[HSE] β-sodium disulfide: computed least direct gap = 2.37 eV, density = 2.05 g/cm³, energy above competing phases = -15 meV/atom [experiment: density = 2.05 g/cm³ (β, Li2O2 type)]
[GGA-PBE] BaOsO3 in R-3m: density = 8.72 g/cm³, cohesive energy = 5.66 eV/atom, states at Fermi level = 0.36 per eV per atom
[GGA-PBE] Co2MnS6 in Pnnm: shear modulus = 92 GPa, Young's modulus = 225 GPa
[r²SCAN] orthorhombic RhLaSb in Pnma: density = 8.55 g/cm³, cohesive energy = 5.06 eV/atom, states at Fermi level = 0.757 per eV per atom
[r²SCAN] rhombohedral PbTlRh3Te2 in R-3m: density = 10.65 g/cm³, cohesive energy = 3.88 eV/atom, states at Fermi level = 0.24 per eV per atom
[r²SCAN+rVV10] tetragonal Ti2BiKO6 in P4mm: volume = 12.4 Å³ per atom
[GGA-PBE] fergusonite yttrium tantalate in C2/c: energy of formation = -3.26 eV per atom [experiment: formation enthalpy = -2067 kJ/mol, or -3.571 eV/atom (powder, 298 K, oxide melt solution calorimetry)]
[r²SCANh] tetragonal NbCs2OCl4F in I4mm: computed least direct gap = 3.59 eV, density = 3.40 g/cm³
[a test of r²SCAN+U+rVV10's magnetic order (no splitting calculated)] trigonal titanium dibromide in P-3m1: mean altermagnetic splitting in HSE06 = 0.000 eV
[r²SCAN+D4] triclinic SbONCl8 in P1: net moment = 0.00 μB per atom
[r²SCAN+U+rVV10] triclinic Ti8ScCl18 in P1: density = 2.87 g/cm³, energy above competing phases = 18 meV/atom
[HSE] 4H-SrMnO3 in P63/mmc: net moment = 0.00 μB per atom
[GGA-PBE] YScO3 in R-3: net moment = 0.00 μB per atom
[an optimally tuned hybrid with spin-orbit coupling] baddeleyite-type niobium oxynitride: computed band gap = 2.47 eV [experiment: NbON (P21/c): band gap = 2.1 eV (film)]
[GGA-PBE] orthorhombic manganese diphosphide in Pnnm: energy of formation = -0.45 eV per atom
[GGA-PBE] tetragonal Pb2CsI5 in I4/mcm: net moment = 0.00 μB per atom
[GGA-PBE] NaCuZnS2 in P3m1: volume = 18.8 Å³ per atom
[r²SCAN] tetragonal Al2Zn2Ca in I4/mmm: energy of formation = -0.34 eV per atom
[r²SCAN] tetragonal Pd4Gd in I4/m (remark: the magnetic order is undecided): largest atomic moment = 7.03 μB, magnetisation = 0.97 T, size of the spin polarisation at Fermi level = 10 %, lead of parallel spins over the best other order = 3 meV per magnetic atom
[r²SCAN] RbBaGdH6 in Cc: volume = 15.9 Å³ per atom
[r²SCAN] La2ZrS5 in C2/c: volume = 24.0 Å³ per atom [experiment: La2ZrS5 (Pnma): volume = 21.71 Å³/atom (100 K, diffraction)]
[r²SCAN] hexagonal EuLiAs in P63/mmc: energy of formation = -1.20 eV per atom
[GGA-PBE] tetragonal Ga6Zn4Ag2Sr3 in I4/mmm: density = 5.99 g/cm³, energy above competing phases = 7 meV/atom, cohesive energy = 2.35 eV/atom, states at Fermi level = 0.42 per eV per atom
[r²SCAN+U] monoclinic VRuO2F6 in P21: density = 3.86 g/cm³
[PBEsol, on the structure from r²SCAN+rVV10] monoclinic LiAlC2N4 in C2/c: electronic permittivity in PBEsol = 3.71
[r²SCAN] triclinic Ag2Li4F11 in P1: net moment = 0.00 μB per atom
[r²SCAN+rVV10] tetragonal CsIF in I4/mmm: energy of formation = -1.97 eV per atom
[r²SCAN+rVV10] orthorhombic MnY2S4 in Cmc21: mean voltage with Li down to 0.05 V = 0.91 V, capacity for Li down to 0.05 V = 327 mAh/g, change of volume with Li down to 0.05 V = 32 %
[GGA-PBE] monoclinic BeNa2GeO4 in Pc: net moment = 0.00 μB per atom
[r²SCAN] CuMnFeS3 in Cm: energy of formation = -0.71 eV per atom
[r²SCAN+U] hexagonal ReMnBr6 in P-62m: volume = 31.8 Å³ per atom
[GGA-PBE] rhombohedral ordered Zr0.2Ti0.8N in R-3m: volume = 10.1 Å³ per atom